Relaxed structures from a DFT study of interstitial Ta in InSb (F-43m)

They can include metastable forms and reference structures, such as a clean host or a free molecule. Learned potentials proposed many of the starting structures, and made any amorphous part.

A periodic cell (In27Sb27Ta, charge +1, net moment 2 μB), relaxed in r2SCAN+rVV10 with forces of up to 0.14 eV/Å left:
55
Lattice="9.7811 0 -9.7811 0 9.7811 -9.7811 9.7811 9.7811 0" pbc="T T T"
Sb 14.745 14.635 -17.96
Sb 11.401 11.481 -17.882
Sb 17.876 18 -17.897
In 9.854 6.702 -16.32
Sb 14.717 11.334 -14.764
Sb 18.193 14.587 -14.816
Sb 11.512 14.668 -14.721
Sb 11.488 8.258 -14.649
Sb 8.137 11.475 -14.596
Sb 14.803 17.767 -14.54
In 7.022 6.48 -13.097
In 13.25 13.017 -13.097
In 13.059 6.556 -13.04
In 9.894 9.924 -13.02
In 13.034 19.503 -12.98
Ta 12.798 16.364 -12.918
Sb 14.844 14.893 -11.598
Sb 11.454 4.93 -11.392
Sb 14.679 8.19 -11.403
Sb 8.268 8.297 -11.362
Sb 4.919 11.444 -11.447
Sb 17.903 11.489 -11.44
Sb 8.265 14.777 -11.356
Sb 11.464 11.582 -11.343
In 11.827 14.929 -10.694
Sb 11.978 18.004 -10.717
In 9.835 6.57 -9.776
In 16.312 6.557 -9.777
In 6.281 9.601 -9.797
In 13.041 9.817 -9.788
In 3.266 13.03 -9.787
In 9.72 0.11 -9.737
In 6.515 3.354 -9.749
In 9.522 12.873 -9.616
Sb 4.481 7.876 -8.488
Sb 8.113 5.041 -8.152
Sb 14.643 11.472 -8.155
Sb 11.447 8.195 -8.118
Sb 7.936 11.165 -8.122
Sb 11.232 14.515 -8.019
In 3.325 9.722 -6.677
In 9.652 3.304 -6.564
In 13.141 6.534 -6.609
In 6.362 6.69 -6.621
In 6.49 0.113 -6.48
In 9.758 9.764 -6.481
In 6.574 13.031 -6.505
In 3.281 3.256 -6.437
Sb 4.908 4.956 -4.895
Sb 8.134 8.117 -4.873
Sb 11.446 11.325 -4.86
In 6.548 9.789 -3.26
In 0.116 3.237 -3.225
In 6.56 3.404 -3.205
In 9.914 6.861 -3.06

A periodic cell (In27Sb27Ta, charge -1), relaxed in r2SCAN+rVV10 with forces of up to 0.12 eV/Å left:
55
Lattice="9.7811 0 -9.7811 0 9.7811 -9.7811 9.7811 9.7811 0" pbc="T T T"
Sb 11.415 11.087 -18.195
Sb 14.541 14.59 -17.955
Sb 17.827 17.999 -17.866
In 9.769 6.586 -16.325
In 16.204 13.027 -16.27
In 10.287 12.866 -16.214
Sb 14.517 11.28 -14.877
Sb 11.446 8.183 -14.698
Sb 17.969 14.641 -14.747
Sb 14.692 17.881 -14.749
Sb 8.267 11.496 -14.635
Sb 10.833 15.515 -14.478
In 12.404 12.995 -13.957
In 16.358 16.227 -13.059
In 9.754 3.299 -12.957
In 13.089 6.588 -13.025
In 9.76 9.741 -13.001
In 16.292 10.006 -13.044
Ta 13.013 16.314 -13.023
In 3.42 9.821 -12.939
In 6.82 13.253 -12.929
Sb 14.565 14.179 -12.158
Sb 11.309 11.607 -11.465
Sb 11.491 4.898 -11.395
Sb 8.192 8.031 -11.35
Sb 14.708 8.263 -11.415
Sb 5.194 11.421 -11.402
Sb 17.752 11.681 -11.295
Sb 8.396 14.907 -11.175
In 11.683 14.755 -10.991
Sb 2.894 7.989 -10.739
In 13.079 9.998 -9.88
In 3.276 12.849 -9.891
In 6.392 3.805 -9.714
In 9.864 6.45 -9.662
In 16.198 6.55 -9.685
In 6.451 9.517 -9.683
In 9.569 12.87 -9.474
Sb 4.876 7.61 -8.314
Sb 11.46 8.312 -8.22
Sb 14.664 11.618 -8.177
Sb 11.381 14.641 -8.107
Sb 7.967 11.189 -7.979
Sb 8.423 4.755 -7.918
In 3.371 9.489 -6.824
In 6.559 0.273 -6.553
In 12.89 6.49 -6.585
In 3.304 3.338 -6.393
In 6.779 6.531 -6.409
In 9.863 9.797 -6.41
Sb 5.025 4.951 -4.792
Sb 8.277 8.245 -4.664
Sb 11.468 11.425 -4.75
In 9.966 7.634 -2.332
In 9.538 9.661 -0.264

A periodic cell (In27Sb27Ta, net moment 1 μB), relaxed in r2SCAN+rVV10 with forces of up to 0.17 eV/Å left:
55
Lattice="9.7811 0 -9.7811 0 9.7811 -9.7811 9.7811 9.7811 0" pbc="T T T"
In 16.286 16.314 -19.529
Sb 11.222 11.275 -18.148
Sb 14.69 14.557 -18.03
Sb 17.855 18.005 -17.912
In 13.123 16.22 -16.426
In 9.783 6.654 -16.334
In 16.289 13.019 -16.284
Sb 14.649 11.267 -14.836
Sb 18.093 14.6 -14.799
Sb 11.431 8.237 -14.676
Sb 11.471 14.705 -14.713
Sb 8.172 11.51 -14.605
Sb 14.75 17.809 -14.642
In 13.176 12.952 -13.212
In 6.873 6.515 -13.128
In 9.794 3.271 -12.969
In 13.056 6.602 -13.04
In 9.858 9.9 -13.009
In 16.299 9.877 -13.033
In 13.05 19.463 -12.959
In 6.667 13.238 -12.928
Ta 12.83 16.36 -12.915
Sb 14.784 14.762 -11.679
Sb 4.964 11.451 -11.48
Sb 11.442 4.945 -11.409
Sb 14.688 8.212 -11.392
Sb 8.22 8.256 -11.377
Sb 17.846 11.527 -11.358
Sb 11.418 11.599 -11.333
Sb 8.365 14.883 -11.313
In 11.631 14.86 -10.871
Sb 2.643 8.103 -10.551
In 9.828 6.58 -9.77
In 6.36 9.687 -9.775
In 13.036 9.845 -9.79
In 6.469 3.421 -9.711
In 9.546 12.962 -9.486
Sb 4.694 7.929 -8.341
Sb 8.169 5.006 -8.109
Sb 11.458 8.195 -8.111
Sb 14.617 11.503 -8.128
Sb 11.37 14.652 -8.055
Sb 7.997 11.192 -8.046
In 3.193 9.739 -6.756
In 9.778 3.218 -6.622
In 6.522 0.155 -6.5
In 6.508 6.621 -6.494
In 3.261 3.286 -6.394
In 9.81 9.762 -6.423
Sb 4.934 4.953 -4.834
Sb 8.176 8.178 -4.768
Sb 11.433 11.371 -4.777
In 10.042 7.317 -2.781
In 9.685 9.452 -0.39
In 3.194 3.153 -0.055

A periodic cell (In27Sb27Ta, charge +2, net moment 3 μB), relaxed in r2SCAN+rVV10:
55
Lattice="9.7811 0 -9.7811 0 9.7811 -9.7811 9.7811 9.7811 0" pbc="T T T"
Sb 11.475 11.461 -17.871
Sb 14.686 14.657 -17.927
Sb 17.929 17.937 -17.932
In 9.829 13.115 -16.263
In 19.557 16.301 -16.304
Sb 14.803 17.991 -14.791
Sb 11.412 8.107 -14.67
Sb 14.746 11.256 -14.741
Sb 17.925 14.651 -14.687
Sb 8.22 11.464 -14.612
Sb 11.602 14.643 -14.485
In 6.563 6.527 -13.062
In 9.75 9.687 -13.054
In 9.792 3.278 -13.043
In 13.041 12.646 -13.042
Ta 13.036 16.657 -13.048
Sb 14.479 14.646 -11.6
Sb 17.866 11.462 -11.472
Sb 11.409 4.885 -11.408
Sb 8.125 8.121 -11.378
Sb 14.671 8.107 -11.416
Sb 4.902 11.414 -11.404
Sb 8.161 14.655 -11.397
Sb 11.341 11.256 -11.34
Sb 11.287 17.992 -11.285
In 9.78 6.49 -9.776
In 13.058 9.688 -9.75
In 6.528 9.796 -9.776
In 9.788 13.023 -9.784
In 16.257 13.114 -9.821
In 6.526 16.301 -9.78
In 3.234 6.535 -9.735
In 9.652 0.235 -9.649
Sb 8.152 4.875 -8.154
Sb 4.926 8.123 -8.176
Sb 14.609 11.461 -8.215
Sb 11.395 14.654 -8.155
Sb 11.38 8.123 -8.126
Sb 8.149 11.424 -8.149
In 6.65 0.236 -6.648
In 13.072 6.539 -6.56
In 3.254 3.278 -6.507
In 6.527 6.487 -6.525
In 3.248 9.689 -6.55
In 9.779 9.796 -6.524
In 6.513 13.026 -6.515
Sb 4.893 4.886 -4.892
Sb 8.181 8.118 -4.926
Sb 11.398 11.418 -4.9
In 3.257 0.068 -3.264
In 6.513 3.277 -3.254
In 3.261 6.49 -3.26
In 9.747 6.533 -3.235
In 6.558 9.684 -3.248
In 3.27 3.276 -0.014
